First-principles data

barium magnesium silicide BaMgSi in P4/nmm; GGA-PBE; volume 28.4 Å³/atom; vs experimental value: volume 27.88 Å³/atom (diffraction)
wilhelmkleinite (ZnFe2(AsO4)2(OH)2); r2SCAN+U; spin polarisation of a current along its best direction 0.0 %; largest altermagnetic splitting 0.00 eV; mean altermagnetic splitting 0.000 eV; lead of the best altermagnetic order over the best other -10.2 meV per magnetic atom